Calculated properties

GaBP2 [P3m1], +3% biaxial strain in the (0001) plane by r²SCAN (remark: without LO-TO splitting) => highest Γ-point phonon frequency 732 cm^-1
SnIrCa [P4/nmm] by MACE-MPA-0 (machine-learned potential) (remark: without LO-TO splitting) => highest Γ-point phonon frequency 164 cm^-1
Cs$_{3}$TeO$_{4}$F [P-43m], +3% isotropic strain within the (111) plane by GGA-PBEsol (remark: without LO-TO splitting) => highest Γ-point phonon frequency 761 cm^-1
Zn$_{2}$HgCdS$_{4}$ [R3m] by HSE (remark: without LO-TO splitting) => highest Γ-point phonon frequency 331 cm^-1
SrBaNBr [R3m] by vdW-DF (remark: without LO-TO splitting) => highest Γ-point phonon frequency 357 cm^-1
InSe [C2/m], ε_[001] = -1.5%, uniaxial by r2SCAN+D3(BJ) (remark: doubtful: it relaxed to a cell whose proportions differ from the given one's by over 8%; without LO-TO splitting) => highest Γ-point phonon frequency 221 cm^-1 [expt.: unstrained InSe (gamma (layered), R3m): highest zone-centre phonon 227 cm⁻¹ (Raman)]
CdGa2Se2Te2 [C2], on the lattice of MgGa2Se2Te2 by GGA-PBEsol (remark: without LO-TO splitting) => highest Γ-point phonon frequency 235 cm^-1
TaInY$_{2}$O$_{7}$ [Ama2] by r²SCAN (remark: without LO-TO splitting) => highest Γ-point phonon frequency 906 cm^-1
FeMnF$_{6}$ [R-3] by r²SCAN (remark: not the ground state; without LO-TO splitting) => highest Γ-point phonon frequency 573 cm^-1
Ti$_{2}$Hf [P6/mmm], lattice fixed to that of HfZr$_{2}$ by r²SCAN (remark: without LO-TO splitting) => highest Γ-point phonon frequency 145 cm^-1
Au3In [Pmmn], -2% uniaxial strain along [001] by PET-MAD-S 1.6 (machine-learned potential) (remark: without LO-TO splitting) => highest Γ-point phonon frequency 138 cm^-1
Al$_{3}$GaN$_{3}$As [P3m1] by r2SCAN+rVV10 (remark: without LO-TO splitting) => highest Γ-point phonon frequency 813 cm^-1
AgMgAsO$_{4}$ [Cmcm] by PET-OMat-S (machine-learned potential) (remark: without LO-TO splitting) => highest Γ-point phonon frequency 833 cm^-1
SnPdSb [F-43m] by N12 (remark: without LO-TO splitting) => highest Γ-point phonon frequency 131 cm^-1
Ru$_{2}$SrO$_{6}$ [P-31m], +1.6% (10-10) biaxial strain, out-of-plane dimension fixed by GGA-PBEsol (remark: without LO-TO splitting) => highest Γ-point phonon frequency 645 cm^-1 [expt.: unstrained Ru2SrO6 (layered hexagonal, Ru honeycomb, P-31m): highest zone-centre phonon 632.5 cm⁻¹ (powder, 300 K, polarized Raman)]
La2NiO2 [I4/mmm], on the lattice of La2NiN2 by GGA-PBEsol (remark: without LO-TO splitting) => highest Γ-point phonon frequency 573 cm^-1
Nb3Ta2Mo2 [R-3m] by PET-OMAD-S (machine-learned potential) (remark: without LO-TO splitting) => highest Γ-point phonon frequency 216 cm^-1
CdAg$_{2}$O$_{4}$ [I4$_{1}$/a] by r²SCAN (remark: without LO-TO splitting) => highest Γ-point phonon frequency 612 cm^-1
InGa3P2Sb2 [Pm] by SevenNet-l3i5 (machine-learned potential) (remark: without LO-TO splitting) => highest Γ-point phonon frequency 306 cm^-1
CuNiBa$_{2}$ [R3m] by GGA-PBEsol (remark: without LO-TO splitting) => highest Γ-point phonon frequency 175 cm^-1
NaIBr6 [R-3] by HSE (remark: without LO-TO splitting) => highest Γ-point phonon frequency 211 cm^-1
KFrI$_{2}$ [R-3m], +1.5% isotropic strain within the (0001) plane by GGA-PBEsol (remark: without LO-TO splitting) => highest Γ-point phonon frequency 99 cm^-1
MoP$_{2}$ [Cmc2$_{1}$], ε_[100] = -1%, uniaxial by PET-OMat-S (machine-learned potential) (remark: without LO-TO splitting) => highest Γ-point phonon frequency 500 cm^-1
Al$_{5}$InAs$_{3}$P$_{3}$ [P3m1] by HSE (remark: without LO-TO splitting) => highest Γ-point phonon frequency 468 cm^-1
Sc2AlGaN4 [R3m] by r2SCAN+D3(BJ) (remark: without LO-TO splitting) => highest Γ-point phonon frequency 738 cm^-1
CuHg$_{2}$SbS$_{4}$ [I-42m] by r²SCAN (remark: without LO-TO splitting) => highest Γ-point phonon frequency 278 cm^-1
CdBeGe$_{2}$As$_{4}$ [I-4], ε_[001] = +2%, uniaxial by r²SCAN (remark: without LO-TO splitting) => highest Γ-point phonon frequency 468 cm^-1
Y3TaN4 [Cmmm] by GGA-PBEsol (remark: without LO-TO splitting) => highest Γ-point phonon frequency 593 cm^-1
PdBa$_{3}$As$_{4}$ [Immm] by r²SCAN (remark: without LO-TO splitting) => highest Γ-point phonon frequency 219 cm^-1
RhIr$_{5}$Si$_{4}$ [C2/m], +3.6% (001) biaxial strain, out-of-plane dimension fixed by PET-OMat-S (machine-learned potential) (remark: without LO-TO splitting) => highest Γ-point phonon frequency 417 cm^-1
AlIn$_{6}$As$_{7}$ [I-4m2] by GGA-PBEsol (remark: without LO-TO splitting) => highest Γ-point phonon frequency 336 cm^-1
fluorite-type NiSi$_{2}$, shear strain of +4.5% between the [110] and [001] directions by HISS (remark: without LO-TO splitting) => highest Γ-point phonon frequency 365 cm^-1